1. BiMn2VO7 (space group Cm, no. 8), (001) biaxial strain, ε = +2%: PBE length of lattice vector a 7.500 Å, lattice constant b 7.266 Å, lattice parameter c 5.349 Å, mass per unit volume 5.633 g/cm^3, mean NN distance 1.872 Å, minimum first-shell coordination distance d_min of Mn 1.911 Å
2. trigonal tellurium (space group P3121, no. 152): PBE+D3 average volume per atom 33.8 A^3/atom; vs lab value: volume = 33.99 Å³/atom (diffraction)